Simulation summary

| Crystal | Symmetry | Case | Method | Remark | Result | expt. |
|---|---|---|---|---|---|---|
| Hf4Pt3Ag | Pm | - | DFT (PBEsol) | - | cell volume per atom 18.6 Å3/atom | - |
| Li2RaSiSe4 | I-42m | - | PET-MAD-S 1.6 (machine-learned potential) | - | incompressibility 41 GPa | - |
| Hf2SiPTe2 | P-4m2 | - | LAK | - | theoretical energy gap 0.00 eV | - |
| TiNi5 | Cmmm | +1.5% (001) biaxial strain, out-of-plane dimension fixed | DFT (PBEsol) | - | near-Fermi-level density of states (DOS, window half-width ≈ 0.2 eV) 1.101 states/eV per atom; strain energy per atom 7.146 meV atom⁻¹; average in-plane stress (tensile positive) 6.628 GPa | - |
| ReTe2 | P-6m2 | - | rev-vdW-DF2 | - | frequency of the lowest Γ-point optical mode (negative values denote imaginary frequencies) 15.17 cm⁻¹ | - |
| ZnGaSbS | R3m | - | hybrid DFT (HSE06) | - | theoretical minimum direct band gap 0.632 eV | - |
| RbTlP | C2/m | - | DFT (r2SCAN) | - | mean bond length between the Tl site and its 4 nearest neighbours 2.832 angstrom | - |
| V3WNi3Si5 | R3m | - | MACE-MPA-0 (machine-learned potential) | - | second-order elastic constant C44 75.82 GPa; ν_H 0.378; polycrystalline longitudinal sound velocity 5.577 km/s; transverse sound velocity v_t of the polycrystalline aggregate 2.468 km/s; Debye temperature from elastic constants 343.4 K | - |
| C18H10Cl2O2S2 | P-1 | under 4.5 GPa | HSE06+D3(BJ) | - | theoretical minimum direct band gap 1.816 eV | C18H10Cl2O2S2 (P-1) at ambient pressure: optical gap = 2.08 eV (295 K, optical spectroscopy) |
| In3Te4 | R-3m | shear strain of +6.75% between the [11-20] and [0001] directions | rVV10 | - | near-Fermi-level density of states (DOS, window half-width ≈ 0.2 eV) 0.276 states/eV per atom; strain energy per atom 5.046 meV atom⁻¹; shearing stress 0.713 GPa | - |
| ZnAl2HfN4 | I-42m | - | DFT (r2SCAN) | - | heat of formation -1.28 eV/atom | - |
| PdInSn4 | P4/mmm | - | DFT (r2SCAN) | - | crystal density 7.314 g/cm^3; ⟨d_NN⟩ 2.874 angstrom; unit-cell parameter a 4.694 angstrom; c-axis length 7.172 angstrom; mean bond length between the In site and its 8 nearest neighbours 3.085 angstrom | - |
| Ti2TaIr | P4/mmm | - | PET-MAD-S 1.6 (machine-learned potential) | - | heat of formation -0.54 eV/atom | - |
| Ba4Si3O10 | I4/mmm | - | SOGGA11 | doubtful: it includes the strain energy of another functional's geometry | heat of formation -2.13 eV/atom | - |
| MnS6F2 | C2/m | in the ferromagnetic phase | PBEsol+U+SOC | - | largest local magnetic moment (spin contribution) 4.642 μ_B; maximum magnitude of the site-projected orbital moment 0.002 μ_B | - |
| B2 NiMn | - | - | WC | - | net magnetic moment μ 2.15 μ_B/atom | - |